- W2Cu (P-3m1, no. 164): BEEF-vdW lowest zone-center optical phonon frequency (negative if imaginary) 66.49 cm^-1
- Ba4SrN2S2 (C2/m, no. 12): PBEsol theoretical band gap Eg 0.68 eV
- CdTiRuIr (Imm2, no. 44): LAK density of states within about 0.4 eV of the Fermi energy 0.731 states/eV per atom
- Al2SnS (I-42d, no. 122): r2SCAN theoretical min. direct gap 1.636 eV
- HgZn3Te4 (P3m1, no. 156): PBEsol electron effective mass m* 0.05 m0
- YRhF6 (R-3, no. 148): r2SCAN lowest zone-center optical phonon frequency (negative if imaginary) 118.2 cm^-1, ε∞ (isotropic average) 2.563, n_avg (long-wavelength limit, mean over directions) 1.601
- Ba3SrH6Br2 (Cm, no. 8): PBEsol atomic volume 19.9 Å³ per atom
- BaCuAgVS4 (C2, no. 5): HSE12 (remark: doubtful) theoretical band gap Eg 1.19 eV
- Y3NiZn2Al3 (P-62m, no. 189): PBEsol electrical resistivity at 300 K 59.8 μΩ-cm
- Sr3Ca3GeO8 (C2/m, no. 12), +3% biaxial strain in the (001) plane: PBEsol (remark: without LO-TO splitting) ω_max(Γ) 515 cm^-1
- ScAlN2 (P3m1, no. 156), -1.5% uniaxial strain along [11-20]: r2SCAN theoretical min. direct gap 3.492 eV
- KLaSSe (R3m, no. 160): WC theoretical min. direct gap 2.598 eV
- RuRh2Pt (I-4m2, no. 119), +0.5% uniaxial strain along [001]: PBEsol lowest zone-center optical phonon frequency (negative if imaginary) 163.4 cm^-1
- Ge13C (I-4m2, no. 119), +2% biaxial strain in the (001) plane, other dimensions held: r2SCAN lowest zone-center optical phonon frequency (negative if imaginary) 51.39 cm^-1
- Mg3PI3 (Pm, no. 6): TASK theoretical band gap Eg 4.52 eV
- Lu2Al2GaN5 (R-3m, no. 166): r2SCAN lowest zone-center optical phonon frequency (negative if imaginary) 60.91 cm^-1, ε∞ (isotropic average) 7.062, n_avg (long-wavelength limit, mean over directions) 2.657, signed birefringence (nε − nω) -0.054
- Sr2IrPtN2 (Pmmm, no. 47): MACE-MPA-0 (machine-learned potential) E_f -0.58 eV per atom
- SrAgSi (P63/mmc): PET-OMat-S (machine-learned potential) single-crystal elastic constant C44 23.32 GPa, Poisson's ratio (Hill) 0.304, polycrystalline P-wave velocity 3.943 km/s, transverse wave speed cT in a polycrystalline solid 2.093 km/s, Debye temperature from elastic constants 236.4 K
- Al3NP2 (P63mc, no. 186): PBEsol lowest zone-center optical phonon frequency (negative if imaginary) 56.73 cm^-1
- zinc-blende BeSe (F-43m, no. 216): PET-MAD-S 1.6+D3(BJ) (machine-learned potential) E_f -0.93 eV per atom
- Ti2Cd (P63/mmc, no. 194): PBEsol atomic volume 17.8 Å³ per atom [measured: Ti2Cd (I4/mmm): volume = 18.36 Å³/atom (diffraction)]
- ZrPtS2Te2 (P3m1, no. 156): rev-vdW-DF2 bulk modulus B 32 GPa
- MgN6 (Fddd, no. 70): PBEsol (remark: doubtful: two programs disagree under PBEsol) electron effective mass m* 3.21 m0
- CdGa2SnAs4 (I-42m, no. 121): rev-vdW-DF2 theoretical band gap Eg 0.00 eV